Formula	Symmetry	System	Theory	Remark	Result	observed
HgHI	#1	two-dimensional structure, 1-layer	rev-vdW-DF2	doubtful	directional harmonic mean hole mass ⟨1/m_h*⟩⁻¹ 3.195 mₑ	-
Y2LuScO6	P-6m2	-	HSE06 hybrid DFT	-	computed direct gap E_g,dir 4.946 eV	-
MgS	F-43m	-	PBEsol+D3(BJ)	-	polycrystalline longitudinal sound velocity 6.247 km/s; polycrystalline shear wave velocity 2.784 km/s; Debye characteristic temperature from elastic data 331.2 K	-
NbPt12Zn3	#123	neutral Pt-on-Zn antisite defect (site 2 of 2), 32-site supercell, all Δμ = 0 relative to the elemental phases	r2SCAN meta-GGA	-	defect formation enthalpy ΔH_f 1.63 eV	-
LaNb2O6	#12	(110) surface plane, thickness t = 11.0 Å	HSE06 hybrid DFT	-	workfunction 2.99 eV	-
ZrNbNiP	#11	-	HSE06 hybrid DFT	-	computed energy band gap 0.00 eV	-
K3RbCdP2	#160	-	SCAN+rVV10	-	ΔH_f -0.44 eV per atom	-
AgSn5Sb4	I4/mmm	(100) surface, 6.0 Å film	r2SCAN meta-GGA	-	avg. NN distance r_NN 2.881 Å; separation of the film's two opposite outermost atomic planes 3.574 Å; min. internuclear distance 2.743 Å	-
Sr3IrN3	P63/m	(0001) surface, 7.9 Å film	r²SCAN+D3(BJ)	-	density of states N(E) averaged over approximately E_F ± 0.2 eV 0.782 states/eV per atom	-
TaW2Mo	#216	neutral Mo-on-W antisite defect (next to 4 Mo and 4 W), 32-site supercell, all Δμ = 0 relative to the elemental phases	r²SCAN+D3(BJ)+SOC	-	defect formation enthalpy ΔH_f 0.09 eV	-
D022 niobium trialuminide	-	(100) surface plane, thickness t = 7.6 Å	HSE06 hybrid DFT	-	computed energy band gap 0.00 eV	bulk NbAl3 (tI8 (Al3Ti type), I4/mmm): band gap 0 eV (a metal, no gap)
In4NP2As	#8	(010) surface plane, thickness t = 6.0 Å	PET-MAD-S 1.6 (machine-learned potential)	-	surface formation energy 0.70 J/m²	-
4H-SiC	P63mc	-	PET-MAD-S 1.6+D3(BJ) (machine-learned potential)	-	average volume per atom 10.2 Å³/atom	SiC (R3m): volume 10.35 Å³/atom (diffraction)
Tl2HfCl4IBr	Cm	-	DD-RSH-CAM	-	computed energy band gap 4.51 eV	-
MnTiF6	R-3	neutral Ti vacancy, 32-atom cell	GAM	-	total spin moment per cell 16 Bohr magnetons; maximum site-projected spin moment 4.341 Bohr magnetons	-
Pd2AuIn2	#127	(100) surface plane, thickness t = 11.1 Å	DFT (PBEsol)	-	surface formation energy 1.36 J/m²	-
C40 tungsten disilicide	-	Sr at the W position, substituted fraction x = 1/9	r2SCAN meta-GGA	-	substitution energy 4.97 eV	-
Cu2SiS3	#44	(010) surface plane, thickness t = 10.8 Å	r2SCAN meta-GGA	-	surface formation energy 0.33 J/m²	-
MoReS3Te	#6	two-dimensional structure, 5L	r²SCAN+D3(BJ)	-	cleavage energy E_cl 0.54 J/m²	-
HfTaSi	#139	(001) surface plane, thickness t = 14.5 Å	vdW-DF-cx	-	workfunction 3.46 eV	-
ZrRuFeSn	#216	-	DFT (PBEsol)	without LO-TO splitting	highest-frequency Γ mode without LO–TO splitting 225 cm-1	-
SrMgAuAg	#160	-	DFT (PBEsol)	-	density of states N(E) averaged over approximately E_F ± 0.4 eV 0.430 states/eV per atom	-
Li2UN2	P-3m1	-	PBEsol+D4	-	ΔH_f -0.97 eV per atom	-
AuCu8	#139	(110) surface plane, thickness t = 10.9 Å	HSE06 hybrid DFT	-	workfunction 4.28 eV	-
Zr4N	Cmce	(110) surface, 8.4 Å film	DFT (PBEsol)	-	workfunction 3.19 eV	-
PdCuZnAl	-	(110)-oriented film, ca. 11 Å thick, outermost aluminum exchanged for tin	BEEF-vdW	-	density of states N(E) averaged over approximately E_F ± 0.2 eV 0.295 states/eV per atom	-
ordered In0.25Ga0.5Al0.25P	#82	neutral Ga-on-In antisite defect, 40-site supercell, all Δμ = 0 relative to the elemental phases	GAM	doubtful: it includes the strain energy of another functional's geometry	defect formation enthalpy ΔH_f -0.69 eV	-
ordered Cd0.75Zn0.25Se0.75Te0.25	#25	neutral vacant Cd site (site 3 of 3), 32-site supercell, all Δμ = 0 relative to the elemental phases	r2SCAN meta-GGA	-	defect formation enthalpy ΔH_f 3.59 eV	-
TiVO4	Imm2	-	HSEsol	-	computed energy band gap 0.95 eV	-
SrH2S2	P-3m1	-	rVV10	-	computed largest gap near E_F 3.204 eV; computed E_gap (HOMO-LUMO) 3.204 eV	-
Ag2NiGaF8	#65	(010) surface plane, thickness t = 3.7 Å	HSE06 hybrid DFT	doubtful: it includes the strain energy of another functional's geometry	surface formation energy 0.15 J/m²	-
ZrPt2S2Te4	#156	neutral vacant S site (site 2 of 2), supercell size: 36 atoms	r²SCAN+rVV10	-	density of states N(E) averaged over approximately E_F ± 0.4 eV 0.340 states/eV per atom	-